DFT results

Formula; Symmetry; System; Functional; Result; observed
Rb₂TeBr₄I₂; No. 87; -; DFT (LDA); "elastic stiffness coefficient c44 7.84 GPa; Poisson's ratio from the Hill-averaged bulk and shear moduli 0.359; longitudinal sound speed in the polycrystalline material 2.720 km/s; isotropic aggregate VS 1.274 km/s; Debye temperature (elastic) 133.4 K"; -
SrCuSF; P4/nmm; (100) surface, 17.5 Å film; DFT-HSE06; calculated electronic band gap 2.61 eV; bulk SrCuSF (P4/nmm): band gap = 3.1 eV
SnBiSbTe₄; -; neutral antisite tin on the antimony sublattice (Sn_Sb) in a sheet, 28-atom simulation cell, with respect to the elemental phases; DFT-PBEsol; E_f -0.01 eV; -
Ti₃NbGe₈; No. 21; neutral vacancy on the germanium sublattice (V_Ge) (next to 5 Ge, 1 Nb and 4 Ti), 24 atoms per supercell; rev-vdW-DF2; average DOS within approximately ±0.4 eV of the Fermi level 0.483 states/eV per atom; -